Computed values

## 3R-MoSe2
QSGW with the vertex results
vertex-corrected QSGW band gap: 1.30 eV
E_g^dir (QSGW + vertex): 1.78 eV
lab value: MoSe2 (2H, P63/mmc): smallest direct gap = 1.6 eV; MoSe2 (R3m): optical gap = 1.54 eV (nanostructure, 1 layer, photoluminescence)

## TiZrPb2O6 in I4mm
r²SCAN results
magnetization M: 0.0 μB per atom